Computed values

[DFT (r2SCAN)] Ni₄Ru₃FeTi₄Mg₄ (No. 215): formation energy = -0.29 eV per atom
[SOGGA] La6Co2Ni (P-31m): formation energy = -0.04 eV per atom
[PET-OMat-S (machine-learned potential)] Al₃Ti₂ (No. 139): formation energy = -0.33 eV per atom
[DFT (r2SCAN)] Cu7Ag (P-6m2): formation energy = 0.07 eV per atom
[DFT (LDA)] C₆H₄BrNO (No. 4) (remark: doubtful: it includes the strain energy of another functional's geometry): formation energy = 0.00 eV per atom
[hybrid DFT (HSE06)] cobalt digermanide (No. 12): formation energy = 0.10 eV per atom
[optB86b-vdW] MgHgPb2As4 (I-4) (remark: doubtful: it includes the strain energy of another functional's geometry): formation energy = 0.04 eV per atom
[MACE-MPA-0 (machine-learned potential)] calcium peroxide (No. 225): formation energy = -1.66 eV per atom; vs experimental value: CaO2 (C11, I4/mmm): formation enthalpy -652.7 kJ/mol (298.15 K)
[DFT (r2SCAN)] Cu₃AsSe₄ (No. 215): formation energy = -0.19 eV per atom; vs experimental value: Cu3AsSe4 (I-42m): formation enthalpy -146.3 kJ/mol (powder, 298 K, EMF)
[DFT (PBEsol)] AuAgCe₂Ge₂ (No. 156): formation energy = -0.60 eV per atom
[DFT (LDA)] In₂PSb (No. 26) (remark: doubtful: it includes the strain energy of another functional's geometry): formation energy = -0.11 eV per atom
[DFT (PBEsol)] Pd₄ZrTi₂Ge₂Si₂ (No. 71): formation energy = -0.83 eV per atom
[WC] SnAl₅Sr₄ (No. 38) (remark: doubtful: it includes the strain energy of another functional's geometry): formation energy = -0.28 eV per atom
[PET-OMat-S (machine-learned potential)] Ru4Co3 (I4/mmm): formation energy = 0.16 eV per atom
[hybrid DFT (HSE06)] Yb3Ag2HgGe3 (Cm) (remark: doubtful: it includes the strain energy of another functional's geometry): formation energy = -0.43 eV per atom
[TM] Sn₄Au₄CaSr (No. 99) (remark: doubtful: it includes the strain energy of another functional's geometry): formation energy = -0.51 eV per atom